{"formula": "PbO", "sg": "P4/nmm", "xc": "GGA-PBEsol", "static ε_r": 15.8, "measured": "static permittivity 25.9 (tetragonal)"}
{"formula": "scheelite-type BaMoO4", "xc": "revPBE", "static ε_r": 12.1, "measured": "static permittivity 9.3 (ceramic, microwave frequency)"}
{"formula": "cubic NiO", "xc": "PBEsol+U", "remark": "on the crystal relaxed again in that", "static ε_r": 11.5, "measured": "static permittivity 11.9 (single crystal, 298 K, dielectric measurement)"}
{"formula": "SrGeO3", "sg": "Pm-3m", "xc": "r2SCAN+rVV10", "static ε_r": 19.3, "measured": "static permittivity 100 (perovskite, approximate, powdered compact, capacitance at 100 kHz, decompressed high-pressure phase, far-IR reflectivity and capacitance)"}
{"formula": "NiWO4", "sg": "P2/c", "xc": "r2SCAN+U, with HSE06's ε∞", "static ε_r": 14.6, "measured": "static permittivity 19.7 (298 K, epsilon33 component, 5-500 kHz)"}
{"formula": "Bi2Mo2O9", "sg": "P21/c", "xc": "LDA", "static ε_r": 26.4, "measured": "static permittivity 38 (ceramic, at microwave frequency)"}
{"formula": "BeAl2O4", "sg": "Pnma", "xc": "B3LYP", "static ε_r": 9.3, "measured": "static permittivity 8.93 (chrysoberyl)"}
{"formula": "antifluorite Mg2Sn", "sg": "Fm-3m", "xc": "HSE06+D3", "static ε_r": 20.9, "measured": "static permittivity 23.75"}
{"formula": "Sr(N3)2", "sg": "Fddd", "xc": "r²SCAN", "static ε_r": 6.2, "measured": "static permittivity 8.3"}
{"formula": "B1 SrO", "xc": "r2SCAN0", "static ε_r": 15.3, "measured": "static permittivity 13.3 (273 K, dielectric measurement at 2 MHz)"}
{"formula": "LiAl(PO4)(OH)", "sg": "P-1", "xc": "r²SCAN", "static ε_r": 6.8}
{"formula": "Ca3Al2Si3O12", "sg": "Ia-3d", "xc": "HSE06+D3", "static ε_r": 8.3, "measured": "static permittivity 7.6 (grossularite garnet)"}